Compound & Space group & System & Method & Result & experiment \\
\hline
AuSnAs & R3m, #160 & - & DFT-PBEsol & lowest optical phonon at the zone centre (negative if imaginary) 52.85 cm⁻¹ & - \\
ZrSe & P6$_{3}$/mmc, #194 & - & DFT (LDA) & formation energy -1.47 eV/atom & - \\
LiH$_{2}$N & P$\bar{4}$2$_{1}$m, #113 & - & HSE06+D3(BJ) & formation energy -0.59 eV/atom & LiH2N (I-4): formation enthalpy -179.5 kJ/mol (powder, 298.15 K, National Bureau of Standards selected thermochemical value) \\
CaIr2SiGe & I4mm & -1% biaxial strain in the (100) plane & hybrid DFT (HSE06) & density of states within about 0.2 eV of the Fermi level 0.211 states/eV per atom; energy relative to the unstrained cell 3.062 meV/atom; mean in-plane stress, positive in tension -2.897 GPa & - \\